First-principles data

We ran PBEsol0 on rhombohedral BaTiO3 (space group R3m) (+4.5% biaxial strain in the (0001) plane, other dimensions held) and found that its calculated band gap is 4.8 eV. Experimentally, BaTiO3 (perovskite) has a band gap of 3.2 eV (approximate, undoped). We ran PBEsol on PtNiSi2 (space group Pmc2_1) (-3.6% uniaxial strain along [010], other dimensions held) and found that its calculated band gap is 0.0 eV. We ran HSE06 on In2AlN3 (space group Cmc21) and found that its calculated band gap is 1.9 eV. We ran PBE on Fe2C (space group Pnnm) (spins ferromagnetic) and found that its calculated band gap is 0.0 eV. We ran GW (G0W0 from PBE) on SnSiO4 (space group Cmmm) and found that its calculated band gap is 3.7 eV. When Sc3AlC (space group Pm-3m) (on the lattice of Ti3AlC) is calculated with LDA, the calculated band gap is 0.0 eV. When SrHfO3 (space group Pnma) is calculated with PBE0@PBE, the calculated band gap is 6.8 eV. In experiments on SrHfO3 (Pnma), the band gap is 6.1 eV (film, spectroscopic ellipsometry). We ran GFN1-xTB (tight binding) on InB3P4 (space group P-43m) (on the lattice of GaB3P4) and found that its calculated band gap is 0.0 eV. When In2Al3AsSb4 (space group Imm2) is calculated with PBE0, the calculated band gap is 1.6 eV. When MgInAlO4 (space group R3m) is calculated with PBE0, the calculated band gap is 4.8 eV. We ran HSE06@PBE on β-Si3N4 (-1.5% biaxial strain in the (0001) plane) and found that its calculated band gap is 5.5 eV. In the lab, unstrained Si3N4 (amorphous) shows a band gap of 5.0 eV (approximate value). When alpha-MgCl2 (+3% biaxial strain in the (0001) plane, other dimensions held) is calculated with GW (G0W0 from PBE), the calculated band gap is 7.8 eV. When unstrained MgCl2 (R-3m) is measured, the band gap is 9.2 eV. When Sc8AlInN10 (space group P4/m) (+3% shear strain between [110] and [001]) is calculated with PBEsol, the calculated band gap is 0.4 eV. When Na2In2GeS6 (space group Cc) (+1.6% uniaxial strain along [001]) is calculated with HSE06@PBE, the calculated band gap is 3.4 eV. When unstrained Na2In2GeS6 (Cc) is measured, the band gap is 3.17 eV (powder, 298 K, UV-vis diffuse reflectance). We ran PBEsol on CoPt2NiSi4 (space group Pm) (-3% uniaxial strain along [001]) and found that its calculated band gap is 0.0 eV. When Ti3V2C2N3 (space group R3m) is calculated with r2SCAN, the calculated band gap is 0.0 eV. When TaVO5 (space group Pmn21) (on the lattice of TaNbO5) is calculated with HSE06, the calculated band gap is 3.0 eV. We ran PBE on a sheet of MnTe (on the lattice of CuTe) and found that its calculated band gap is 0.0 eV. We ran PBE on rutile GeO2 (space group P42/mnm) (-1% biaxial strain in the (100) plane) and found that its calculated band gap is 1.4 eV. When unstrained GeO2 (rutile, P42/mnm) is measured, the band gap is 4.68 eV (10 K, optical absorption). When SrPbBr4 (space group P4/nmm) (at 4 GPa) is calculated with rev-vdW-DF2, the calculated band gap is 2.0 eV. When Sr2TeSeO6 (space group Pm) is calculated with PW91, the calculated band gap is 2.7 eV. We ran PBEsol on VW3 (space group Cmmm) and found that its calculated band gap is 0.0 eV. We ran GLLB-SC on W2S3Se (space group Cm) (at 3 GPa) and found that its calculated band gap is 1.1 eV. When LaKO2 (space group P63/mmc) is calculated with HSE06@PBE, the calculated band gap is 2.5 eV. When Ge8S3Se2Te3 (space group C2/m) (at 3 GPa) is calculated with PBE0, the calculated band gap is 0.7 eV. We ran HSE06@PBE on ZrCl4 (space group P2/c) (at 2 GPa) and found that its calculated band gap is 4.9 eV. When Cd2MgF6 (space group P-3m1) is calculated with LDA (VWN), the calculated band gap is 3.2 eV. We ran r2SCAN+rVV10 on Al2AsSb (space group R3m) (-3% uniaxial strain along [0001]) and found that its calculated band gap is 0.9 eV. When Al3GaAs4 (space group P-43m) (+3% biaxial strain in the (111) plane) is calculated with HSE06, the calculated band gap is 1.4 eV. In experiments on unstrained Ga0.25Al0.75As (alloy, F-43m), the band gap is 2.0 eV (300 K, indirect, Schottky barrier photoresponse). We ran PBE0@PBE on C (space group Fd-3m) (-1.5% uniaxial strain along [110], other dimensions held) and found that its calculated band gap is 5.8 eV. As measured, unstrained C (diamond, Fd-3m) has a band gap of 5.45 eV. When NbW3S2Se6 (space group P3m1) is calculated with rev-vdW-DF2, the calculated band gap is 0.0 eV. We ran HSE03 on B2NP (space group R3m) (+2% biaxial strain in the (0001) plane) and found that its calculated band gap is 1.1 eV.